First-principles data

* Sr₂PbSnO₆ (P2₁/c): hybrid DFT (HSE06) lattice parameter a 5.779 Å, lattice constant b 5.851 Å, unit-cell edge length c 10.03 Å, density 7.152 g/cm3, average nearest-neighbor distance 2.161 Å, lattice parameter β (conventional cell) 125.1 degrees
* AgCuSn2 (P4/mmm): DFT (PBEsol) (remark: without LO-TO splitting) top zone-centre optical mode 122 cm⁻¹
* HfNb₃Ru₂N₆ (P3m1): r2SCAN+SOC mean atomic volume 10.9 Å3/atom
* Pb2Cd2S3Te (R3m): HISS calculated minimum vertical band gap 1.804 eV, hole eff. mass (directional harmonic avg.) 0.914 m_0
* Zn₄O₃S (I-42m): DFT (PBEsol) calculated minimum vertical band gap 0.781 eV
* ScPdIn₂ (P4/mmm): DFT (r2SCAN) ρλ along the c-axis 12.70 10⁻¹⁶ Ω m²
* Na₂AgAsS₄ (I-4): r2SCAN+D3(BJ) formation energy -0.71 eV/atom
* LaAuZn₂Ge (Fmm2): GAM calculated energy gap 0.00 eV
* Ta₈CoSi₃ (P422): MACE-MPA-0 (machine-learned potential) lowest optical-branch frequency at the BZ center (negative for an imaginary mode) 82.02 cm⁻¹
* Zn₆S₂Te₃Se (P1): hybrid DFT (HSE06) calculated energy gap 2.16 eV
* GeSbAs₂ (Cm): SG4 (remark: doubtful: it relaxed to a cell whose proportions differ from the given one's by over 8%) formation energy 0.01 eV/atom
* AlVO4 (Cmcm), on the lattice of ScVO4: DFT (r2SCAN) average nearest-neighbor distance 1.751 Å, ⟨d⟩ from the Al site to its 6 NNs 2.035 Å
* Sr2PdPtSn6 (Amm2): hybrid DFT (HSE06) mean atomic volume 26.2 Å3/atom
* CsRb₂YI₆ (R3): r2SCAN+D3(BJ) (remark: doubtful: it includes the strain energy of another functional's geometry) formation energy -1.91 eV/atom
* Ta₄CN₃ (Pm): HISS+SOC calculated energy gap 0.00 eV
* Pb₃ZnSn₂Te₆ (Amm2), same cell size and shape as Pb₃CdSn₂Te₆: hybrid DFT (HSE06) (remark: doubtful) calculated minimum vertical band gap 1.204 eV
* EuAgSF (P4/nmm): SevenNet-0 (machine-learned potential) formation energy -1.98 eV/atom
* Bi₃SbTe₄S₂ (Pm): MGGAC CBM effective mass 0.15 m_0
* Ta₅NbN₆ (P-62m): DFT (PBEsol) mean atomic volume 10.4 Å3/atom
* Ca₂Ag₃AuIn₂ (P-4m2): MACE-MPA-0 (machine-learned potential) largest normal-mode wavenumber at the simulation cell's Brillouin-zone center 182.4 cm⁻¹, excess enthalpy over a mechanical mixture of Fm-3m CaAg₂In and Fm-3m CaAu₂In -4.818 meV per atom
* Ca₂AgPt₃ (R-3m): SCAN+rVV10 density of states within about 0.2 eV of the Fermi energy 0.534 states/eV per atom
* α-AgGaO2 (R-3m), -1% biaxial strain in the (0001) plane: DFT (r2SCAN) mean atomic volume 11.8 Å3/atom; vs measured: unstrained AgGaO2 (Pna21): volume 13.59 Å³/atom (293 K, diffraction)
* BeAl₂Te₂Se₂ (P1): DFT (r2SCAN) average distance from Se to its 3 nearest neighbors 2.372 Å
* VAu5 (P2/m), -0.75% biaxial strain in the (001) plane: HSEsol calculated energy gap 0.00 eV